Formula; Space group; Method; Result; observed
FeO; Cmcm, No. 63; r2SCAN+U; "largest atomic moment 3.44 μB; magnetisation 0.00 T; lead of parallel spins over the best other order -48 meV per magnetic atom"; FeO (Fm-3m): ordered moment = 4.03 μB (for Fe, for the composition Fe₀.₉₉O, at 8 K, by neutron diffraction, on a powder)
Ru₂FeSn; Fm3̄m, No. 225; r2SCAN+rVV10; "largest atomic moment 3.34 μB; magnetisation 0.86 T; size of the spin polarisation at Fermi level 11 %; lead of parallel spins over the best other order 45 meV per magnetic atom"; ordered moment = 3.16 μB (for Fe, 15 K, neutron powder diffraction), saturation moment per atom = 0.825 μB (Heusler, 77 K, in a field of 7 kOe)
Na₂CuCoF₆; P2₁/c, No. 14; r²SCAN; "largest atomic moment 2.58 μB; magnetisation 0.00 T; lead of parallel spins over the best other order -15 meV per magnetic atom"; -
KIr₂O₆; Fd3̄m, No. 227; GGA-PBE; "largest atomic moment 0.19 μB; magnetisation 0.10 T; size of the spin polarisation at Fermi level 33 %; lead of parallel spins over the best other order 8.3 meV per magnetic atom"; -